DFT results

V15Co in Cmmm by DFT (PBEsol) -> bulk modulus 203 GPa; vs lab value: V0.9375Co0.0625 (alloy, Im-3m): bulk modulus 173 GPa (ultrasonic pulse-echo)
InAl₄PSb₄ in I4̄, at 1 GPa by hybrid DFT (HSE06) -> bulk modulus 64 GPa
TaPt2Al5 in I4/mmm by EAM (force field) (remark: doubtful: it relaxed to a cell whose proportions differ from the given one's by over 8%) -> bulk modulus 117 GPa
Ag₂ScAsSe₄ in Imma by PET-MAD-S 1.6 (machine-learned potential) -> bulk modulus 70 GPa
NiCuAl₂ in P4/mmm by PET-OMat-S (machine-learned potential) -> bulk modulus 137 GPa
Sc₄AgNi₂Li in R3̄m by PET-OMat-S (machine-learned potential) -> bulk modulus 78 GPa
InGa₃PSb₃ in Amm2 by DFT (PBEsol) -> bulk modulus 54 GPa
strontium stannate in R3̄ by DFT (PBEsol) -> bulk modulus 118 GPa
NaScTe₂ in P6₃/mmc by DFT (LDA) -> bulk modulus 39 GPa
Na₂NiO₃ in C2/m, on the lattice of Na2PdO3 by MACE-MPA-0 (machine-learned potential) -> bulk modulus 41 GPa
FeCo₂Rh in C2/m by PET-OMat-S (machine-learned potential) -> bulk modulus 102 GPa
Fe₃Pd₃Ni₂ in Pmmm by EAM (force field) -> bulk modulus 159 GPa
Sc₂CrCo₃ in R3̄m by SevenNet-l3i5 (machine-learned potential) -> bulk modulus 137 GPa
CaMgC₂N₄ in R3̄m by PET-OMat-S (machine-learned potential) -> bulk modulus 77 GPa
thortveitite-type yttrium disilicate by MACE-MPA-0 (machine-learned potential) -> bulk modulus 133 GPa; vs lab value: Y2Si2O7 (γ, P21/c): bulk modulus 112 GPa (ceramic)
Ag₆SeO₆ in R3̄ by SevenNet-0 (machine-learned potential) (remark: doubtful: it relaxed to a cell whose proportions differ from the given one's by over 8%) -> bulk modulus 59 GPa
Rb₃ClBr₂ in P3̄m1, on the lattice of Cs3ClBr2 by DFT (PBEsol) -> bulk modulus 6 GPa
fcc platinum by DFT (PBEsol) -> bulk modulus 285 GPa; vs lab value: bulk modulus 282.7 GPa (fcc, 298 K, derived from single-crystal elastic constants)
Ta₄RuFe₃ in P4/mmm by DFT (r2SCAN) -> bulk modulus 226 GPa
Sc₈Ge₄TeSe₃ in R3̄m by DFT (PBEsol) -> bulk modulus 80 GPa
Mg2PbCl6 in P-31m by DFT (PBEsol) -> bulk modulus 38 GPa
CoPtPd2 in Pmmm by EAM (force field) -> bulk modulus 245 GPa
SrAg3Ga2 in P6/mmm by DFT (PBEsol) -> bulk modulus 71 GPa
TiPdSi₂ in Pmmm by DFT (PBEsol) -> bulk modulus 166 GPa